formula & space group & system & functional & calculated energy gap [eV] & experiment \\
\hline
orthorhombic Na2CdCl4 & Pbam, #55 & - & DFT-LDA & 3.43 & - \\
(110) chalcopyrite magnesium silicon nitride surface & I-42d, #122 & thickness t = 8.2 Å & HSE06@PBE & 3.77 & bulk MgSiN2 (Pna21): band gap 5.6 eV (X-ray emission and absorption) \\
bridgmanite (magnesium metasilicate) & Pnma, #62 & (001) surface plane, thickness t = 4.7 Å & DFT-LDA & 3.41 & bulk MgSiO3 (enstatite, Pbca): band gap 8.8 eV (300 K, normal-incidence specular reflectance) \\
titanium(IV) oxide-II & Pbcn, #60 & - & DFT (PBEsol) & 2.62 & TiO2 (Pbcn): optical gap 3.18 eV (nanostructure, roughly, taken as an indirect gap, at an unstated temperature, by EELS and diffuse reflectance, on a nanocrystalline powder) \\
monoclinic In3GaP4 & Cm, #8 & - & HSE06@PBE & 1.26 & In0.75Ga0.25P (P63mc): band gap 1.6 eV (nanostructure, 10 K, photoluminescence assigned to band-to-band emission) \\
purple plague (AuAl2) & Fm-3m & - & DFT (PBE) & 0.00 & band gap 0 eV (a metal, no gap) \\
(010) MoPt2-type VPt2 surface & Immm, #71 & thickness t = 9.4 Å & DFT (PBEsol) & 0.00 & - \\
monoclinic BiSb3Se3Te3 & Pm, #6 & - & revPBE+D3(BJ) & 0.23 & - \\
Te8S & C2 & (100) surface, 3.7 Å film & HSE06@PBE & 1.65 & - \\
(0001) corundum-type diindium trioxide surface & R-3c, #167 & thickness t = 9.8 Å & PBE0@PBE & 3.37 & bulk In2O3 (corundum type, R-3c): band gap 3.0 eV (approximate) \\
orthorhombic BaSrTi2O6 (BST 50/50) & Imm2, #44 & - & DFT (PBE) & 2.19 & Ba0.5Sr0.5TiO3 (alloy, Pm-3m): optical gap 3.96 eV (film) \\
(010) monoclinic Cd5Se2Te3 surface & Cm, #8 & thickness t = 9.1 Å & hybrid DFT (HSE06) & 2.13 & bulk CdSe0.4Te0.6 (alloy): band gap 1.32 eV (minimum of gap versus composition) \\